Simulation summary

| Formula | Symmetry | System | Method | Remark | Result | measured |
|---|---|---|---|---|---|---|
| trigonal InAl₂As₃ (indium aluminum arsenide) | #156 | - | DFT-PBEsol | - | Hill-averaged shear modulus G_H 34.45 GPa; VRH Young's modulus 88.04 GPa; elastic modulus C11 118.5 GPa; elastic modulus C12 43.05 GPa; elastic modulus C13 35.84 GPa | - |
| tetragonal Hg₅STe₄ | #139 | - | PET-OMat-S (machine-learned potential) | - | Hill-averaged shear modulus G_H 15.34 GPa; VRH Young's modulus 41.00 GPa; elastic modulus C11 66.40 GPa; elastic modulus C12 37.29 GPa; elastic modulus C13 26.67 GPa; elastic modulus C33 62.33 GPa | - |
| rhombohedral CoAl₃ intermetallic | #166 | - | MACE-MPA-0 (machine-learned potential) | - | Hill-averaged shear modulus G_H 42.01 GPa; VRH Young's modulus 110.1 GPa; elastic modulus C11 141.0 GPa; elastic modulus C12 75.13 GPa; elastic modulus C13 58.44 GPa; elastic modulus C33 215.5 GPa | - |
| trigonal InGa₂PAs₂ | #156 | - | PET-OMAD-S (machine-learned potential) | - | Hill-averaged shear modulus G_H 31.37 GPa; VRH Young's modulus 80.66 GPa; elastic modulus C11 108.2 GPa; elastic modulus C12 40.47 GPa; elastic modulus C13 35.06 GPa; elastic modulus C33 126.8 GPa | - |
| SnGeSi14 | P-42m | - | PET-MAD-S 1.6 (machine-learned potential) | - | Hill-averaged shear modulus G_H 50.55 GPa; VRH Young's modulus 125.7 GPa; elastic modulus C11 131.1 GPa; elastic modulus C12 56.73 GPa; elastic modulus C13 57.06 GPa; elastic modulus C33 130.7 GPa | - |
| zinc-blende CdS | #216 | - | DFT-r2SCAN | - | Hill-averaged shear modulus G_H 17.07 GPa; VRH Young's modulus 46.87 GPa; elastic modulus C11 73.62 GPa; elastic modulus C12 55.29 GPa; elastic modulus C44 25.86 GPa | CdS (P63mc): Young's modulus = 41 GPa (polycrystal, 298 K); CdS (hexagonal, P63mc): shear modulus = 15 GPa (293 K, polycrystal average from single-crystal data) |
| monoclinic PtPdSi₂ (platinum palladium silicide) | #6 | - | PET-OMat-S (machine-learned potential) | - | Hill-averaged shear modulus G_H 63.55 GPa; VRH Young's modulus 168.2 GPa; Poisson's ratio (Voigt–Reuss–Hill average) 0.323; longitudinal wave velocity of the polycrystalline aggregate 4.994 km s⁻¹; transverse acoustic velocity v_T in polycrystalline form 2.552 km s⁻¹; Debye temperature from elastic constants 343.5 K | - |
| cubic TiPtSi (titanium platinum silicide) | #216 | - | DFT-PBE | - | Hill-averaged shear modulus G_H 68.44 GPa; VRH Young's modulus 181.5 GPa; elastic modulus C11 231.4 GPa; elastic modulus C12 145.4 GPa; elastic modulus C44 93.47 GPa | - |
| In2PAs | P3m1 | - | DFT-r2SCAN | - | Hill-averaged shear modulus G_H 31.50 GPa; VRH Young's modulus 80.99 GPa; elastic modulus C11 111.8 GPa; elastic modulus C12 42.06 GPa; elastic modulus C13 34.74 GPa | - |
| trigonal TiSnSe₄ (titanium tin selenide) | #156 | - | r²SCAN+rVV10 | - | Hill-averaged shear modulus G_H 19.66 GPa; VRH Young's modulus 49.60 GPa; elastic modulus C11 117.8 GPa; elastic modulus C12 29.84 GPa; elastic modulus C13 11.21 GPa | - |
| AlB2-type HfB₂ | - | - | PET-MAD-S 1.6 (machine-learned potential) | - | Hill-averaged shear modulus G_H 208.2 GPa; VRH Young's modulus 457.1 GPa; elastic modulus C11 457.9 GPa; elastic modulus C12 3.27 GPa; elastic modulus C13 92.85 GPa; elastic modulus C33 414.5 GPa | shear modulus = 223 GPa (ceramic), Young's modulus = 500 GPa (298 K) |
| MgZn3S2Te2 | P3m1 | - | PET-OMAD-S (machine-learned potential) | - | Hill-averaged shear modulus G_H 22.82 GPa; VRH Young's modulus 60.10 GPa; elastic modulus C11 87.34 GPa; elastic modulus C12 42.95 GPa; elastic modulus C13 33.79 GPa; elastic modulus C33 96.56 GPa | - |
| trigonal SrCd₂F₆ (strontium cadmium fluoride) | #164 | lattice parameters set to SrCa₂F₆ values | DFT-PBEsol | - | Hill-averaged shear modulus G_H 28.25 GPa; VRH Young's modulus 76.46 GPa; elastic modulus C11 118.8 GPa; elastic modulus C12 67.83 GPa; elastic modulus C13 71.59 GPa | - |
| monoclinic Hf₃ScTi₄Si₈ (hafnium scandium titanium silicide) | #6 | - | PET-OMat-S (machine-learned potential) | - | Hill-averaged shear modulus G_H 87.98 GPa; VRH Young's modulus 218.8 GPa | - |
| wurtzite InSb | #186 | - | DFT (LDA) | doubtful | Hill-averaged shear modulus G_H 20.88 GPa; VRH Young's modulus 54.49 GPa; elastic modulus C11 75.83 GPa; elastic modulus C12 37.18 GPa; elastic modulus C13 24.83 GPa; elastic modulus C33 92.79 GPa | InSb (F-43m): shear modulus = 22.1 GPa (isotropic average of measured elastic constants); InSb (zincblende, F-43m): Young's modulus = 61.9 GPa (isotropic polycrystal average) |
| B2 LaHg | - | - | PET-MAD-S 1.6 (machine-learned potential) | - | Hill-averaged shear modulus G_H 14.57 GPa; VRH Young's modulus 39.89 GPa; elastic modulus C11 59.94 GPa; elastic modulus C12 46.28 GPa; elastic modulus C44 24.06 GPa; Poisson's ratio (Voigt–Reuss–Hill average) 0.369 | - |